Computed values

Calculations on WMo₃Te₈ [Pmm2] (+1% biaxial strain parallel to (010)) with rev-vdW-DF2 yield a mean atomic volume of 26.1 Å³ per atom.
With DFT (PBE), we obtain for Ga₂AlAs₃ [I4̄m2] (+3% uniaxial strain parallel to [110]) a computed lowest direct band-gap energy E_dir of 0.463 eV.
Calculations on ZrN [P63/mmc] with rev-vdW-DF2 (remark: without LO-TO splitting) yield a highest Γ-point phonon frequency of 631 1/cm.
With DFT (PBEsol), we obtain for a 2D form of ZrTiSn₂S₈ an effective mass of electrons of 0.97 m_e.
Calculations on SiGe [Cm] (strained +2.25% in shear between [001] and [010]) with DFT (PBEsol) yield a ΔE vs. the undeformed cell of 1.446 meV/atom and a shear stress of 0.953 GPa.
Calculations on WNb₃Te₈ [Imm2] with rev-vdW-DF2 (remark: doubtful) yield a density of states N(E) averaged over approximately EF ± 0.4 eV of 0.654 states/eV per atom.
With MEAM (force field), we obtain for MnCoNi₂ [Pmmm] (-4.5% uniaxial strain parallel to [001]) a ΔE vs. the undeformed cell of 17.21 meV/atom and a σ (uniaxial, tension positive) of -11.71 GPa.
As measured, CrSi2 (P6222) has a highest zone-centre phonon of 456 cm⁻¹ (the highest Raman-active mode, at 295 K, by Raman spectroscopy, on a single crystal). Calculations on C40 CrSi₂ [P6₂22] with DFT (PBE) (remark: without LO-TO splitting) yield a highest Γ-point phonon frequency of 466 1/cm.
Calculations on PbGe9 [R3m] with MACE-MPA-0 (machine-learned potential) yield a mean atomic volume of 25.0 Å³ per atom.
With PET-OMat-S (machine-learned potential), we obtain for Ga₅AlAs₆ [Cm] a formation energy of -0.35 eV/atom.
Calculations on CSi₃ [P4̄m2] with rSCAN yield a density of states N(E) averaged over approximately EF ± 0.2 eV of 0.073 states/eV per atom.
With DFT (LDA), we obtain for Al₄Mn [R3̄m] (external pressure of 4.5 GPa) a density of states N(E) averaged over approximately EF ± 0.2 eV of 0.578 states/eV per atom, a spin polarisation in the vicinity of the Fermi level of -7.32 % and a highest spin magnetic moment among all atomic sites of 1.502 Bohr magnetons.